Calculations on Nb1 Os1 Rh2 (#12) with DFT-HSE06 yield an average volume per atom of 14 A^3/atom. Calculations on alpha-CuInSe2 with SG4 yield an average volume per atom of 24 A^3/atom. Measurements on CuInSe2 (I-42d) find a volume of 24.26 Å³/atom (diffraction). Calculations on GeO2 (Pa-3) with DFT-PBEsol yield an average volume per atom of 9 A^3/atom. As measured, GeO2 (P42/mnm) has a volume of 9.26 Å³/atom (diffraction). Calculations on Al1 Nb1 Ni1 Ru1 (#119) (under 2 GPa) with DFT-r2SCAN yield an average volume per atom of 14 A^3/atom. With DFT-r2SCAN, we obtain for As4 Ca2 Ga2 Sr1 (#12) an average volume per atom of 27 A^3/atom. With DFT-r2SCAN, we obtain for MgMoN2 (P63/mmc) an average volume per atom of 10 A^3/atom. When MgMoN2 (P63/mmc) is measured, the volume is 9.68 Å³/atom (298 K, diffraction). With DFT-PBEsol, we obtain for Sn2SeTe (Pmmn) an average volume per atom of 29 A^3/atom. With MEAM (force field), we obtain for Rh (R-3m) an average volume per atom of 14 A^3/atom. As measured, Rh (Fm-3m) has a volume of 13.75 Å³/atom (diffraction). With SevenNet-l3i5 (machine-learned potential), we obtain for B2 N1 Rh2 Sr1 (#139) (under 10 GPa) an average volume per atom of 12 A^3/atom. With r²SCAN+rVV10, we obtain for Br3 Cl1 O1 Rb1 V1 (#1) an average volume per atom of 27 A^3/atom. With MACE-MPA-0+D3(BJ) (machine-learned potential), we obtain for Be1 Te1 (#216) an average volume per atom of 22 A^3/atom. Calculations on As1 In5 P4 (#44) with PET-OMat-S+D3(BJ) (machine-learned potential) yield an average volume per atom of 26 A^3/atom. With DFT-PBEsol, we obtain for Bi1 Sb3 (#166) an average volume per atom of 31 A^3/atom. Calculations on Au3 Cu1 (#221) with DFT-HSE06 yield an average volume per atom of 16 A^3/atom. Measurements on it find a volume of 17.07 Å³/atom (diffraction). With DFT (LDA), we obtain for Ag1 C2 Cu1 N2 O2 (#12) an average volume per atom of 13 A^3/atom. With r²SCAN+rVV10, we obtain for In2 Ir2 Sr1 (#139) an average volume per atom of 22 A^3/atom. With CAM-B3LYP, we obtain for Hf1 O8 Pb1 Sr4 (#10) an average volume per atom of 15 A^3/atom. Calculations on C1 Ti1 V1 (#129) with DFT-PBEsol yield an average volume per atom of 11 A^3/atom. With MACE-MPA-0 (machine-learned potential), we obtain for Co3 Cu1 (#139) an average volume per atom of 11 A^3/atom. Calculations on Cs2 S2 Te1 (#36) with vdW-DF-cx yield an average volume per atom of 34 A^3/atom. Calculations on Rh1 Ru1 (#129) with DFT (LDA) yield an average volume per atom of 13 A^3/atom. With PET-OMAD-S (machine-learned potential), we obtain for Cs2CoS2F (P-3m1) (+0.75% uniaxial strain along [0001]) an average volume per atom of 21 A^3/atom. Calculations on O4 Ra3 Sr1 (#65) with DFT-r2SCAN yield an average volume per atom of 22 A^3/atom. With PET-OMAD-S (machine-learned potential), we obtain for Ca2MgAsSb (Cmc21) an average volume per atom of 27 A^3/atom.